When CuPt-type Ga2AsSb (-0.75% biaxial strain parallel to (0001)) is calculated with r²SCAN, the unit cell dimension a is 4.147 Å, the unit-cell parameter c is 20.55 Å, the crystal density is 5.471 g/cm³, the mean nearest-neighbour distance is 2.501 Å, the shortest Ga–neighbor distance in the first coordination shell is 2.452 Å and the d_max from Ga to its first coordination shell is 2.654 Å.
We ran PBE on HfZr2TiO8 (P-42m, No. 111) (-0.75% biaxial strain parallel to (001)) and found that its unit cell dimension a is 5.063 Å, its unit-cell parameter c is 5.120 Å, its crystal density is 6.793 g/cm³, its mean nearest-neighbour distance is 2.005 Å, its shortest Ti–neighbor distance in the first coordination shell is 1.868 Å and its d_max from Ti to its first coordination shell is 1.868 Å.
Experimentally, unstrained BaAl4 (I4/mmm) has a density of 3.54 g/cm³ (X-ray density). Experimentally, unstrained BaAl4 (body-centred tetragonal, I4/mmm) has a = 4.54, c = 11.16 Å. We ran r²SCAN on BaAl4 (I4/mmm, No. 139) (uniaxial strain ε = +1.5% along [001]) and found that its unit cell dimension a is 4.541 Å, its unit-cell parameter c is 11.50 Å, its crystal density is 3.434 g/cm³, its mean nearest-neighbour distance is 2.876 Å, its shortest Ba–neighbor distance in the first coordination shell is 3.492 Å and its d_max from Ba to its first coordination shell is 3.664 Å.
We ran PBE on TaW3Si8 (C2/m, No. 12) (uniaxial strain ε = +1% along [100]) and found that its unit cell dimension a is 8.676 Å, its lattice constant b is 3.233 Å, its unit-cell parameter c is 12.59 Å, its crystal density is 9.423 g/cm³, its mean nearest-neighbour distance is 2.637 Å and its shortest W–neighbor distance in the first coordination shell is 2.621 Å.
When Li2HfMoO6 (R3) is calculated with PBEsol, the unit cell dimension a is 5.215 Å, the unit-cell parameter c is 14.09 Å, the crystal density is 5.770 g/cm³, the mean nearest-neighbour distance is 1.936 Å, the shortest O–neighbor distance in the first coordination shell is 1.827 Å and the d_max from O to its first coordination shell is 2.108 Å.
In experiments on PtGe2 (Pnnm), a = 5.779, b = 6.197, c = 2.914 Å (diffraction, on the paper's own axes). We ran PBE on PtGe2 (Pnnm) and found that its unit cell dimension a is 5.830 Å, its lattice constant b is 6.267 Å, its unit-cell parameter c is 2.991 Å, its crystal density is 10.34 g/cm³, its mean nearest-neighbour distance is 2.533 Å and its shortest interatomic distance involving Pt is 2.533 Å.
When unstrained Fe (α, bcc, Im-3m) is measured, the density is 7.87 g/cm³ (298 K). We ran PBE on hcp Fe (P63/mmc, No. 194) (uniaxial strain ε = +3% along [11-20]) (remark: doubtful) and found that its unit cell dimension a is 2.462 Å, its unit-cell parameter c is 3.865 Å, its crystal density is 8.976 g/cm³, its mean nearest-neighbour distance is 2.400 Å, its shortest Fe–neighbor distance in the first coordination shell is 2.400 Å and its d_max from Fe to its first coordination shell is 2.532 Å.
Experimentally, Hf2Cu (I4/mmm) has a = 3.17, c = 11.133 Å (X-ray powder diffraction). We ran PBEsol on MoSi2-type Hf2Cu (I4/mmm) and found that its unit cell dimension a is 3.135 Å, its unit-cell parameter c is 11.00 Å, its crystal density is 12.92 g/cm³ and its mean nearest-neighbour distance is 2.803 Å.
When NiGaF5 (Cmcm, No. 63) is calculated with PBE+U, the unit cell dimension a is 3.690 Å, the lattice constant b is 10.02 Å and the unit-cell parameter c is 9.622 Å.
We ran PBE on Cs2CoP2 (Cmcm, No. 63) and found that its unit cell dimension a is 7.025 Å, its lattice constant b is 15.52 Å and its unit-cell parameter c is 5.683 Å.
We ran PBEsol on AuNiIn (P63/mmc, No. 194) and found that its unit cell dimension a is 4.451 Å, its unit-cell parameter c is 5.498 Å, its crystal density is 13.04 g/cm³ and its mean nearest-neighbour distance is 2.629 Å.
When Mo3Ru3Al5 (Cm) is calculated with PBEsol, the unit cell dimension a is 8.799 Å, the lattice constant b is 3.864 Å, the unit-cell parameter c is 9.750 Å, the crystal density is 7.557 g/cm³, the mean nearest-neighbour distance is 2.590 Å and the interaxial angle β in the conventional cell is 105.8 deg.
We ran PBEsol on Ge5Si9 (R3m) (-4.5% biaxial strain in the (0001) plane) and found that its unit cell dimension a is 3.720 Å, its unit-cell parameter c is 68.25 Å, its crystal density is 3.751 g/cm³, its mean nearest-neighbour distance is 2.321 Å, its shortest Ge–neighbor distance in the first coordination shell is 2.324 Å and its d_max from Ge to its first coordination shell is 2.389 Å.
When Y2Co17C (C2/m, No. 12) is calculated with PBE, the unit cell dimension a is 9.422 Å, the lattice constant b is 8.416 Å, the unit-cell parameter c is 6.260 Å and the interaxial angle β in the conventional cell is 98.70 deg.
We ran PBE on Na2YAuCl6 (Fm-3m) and found that its unit cell dimension a is 10.65 Å, its crystal density is 2.993 g/cm³ and its mean nearest-neighbour distance is 2.854 Å.
When ZrHfO4 (P-4m2, No. 115) (+2% biaxial strain parallel to (001)) is calculated with PBE, the unit cell dimension a is 3.684 Å, the unit-cell parameter c is 5.223 Å, the crystal density is 7.817 g/cm³, the mean nearest-neighbour distance is 2.095 Å, the shortest Zr–neighbor distance in the first coordination shell is 2.098 Å and the d_max from Zr to its first coordination shell is 2.098 Å.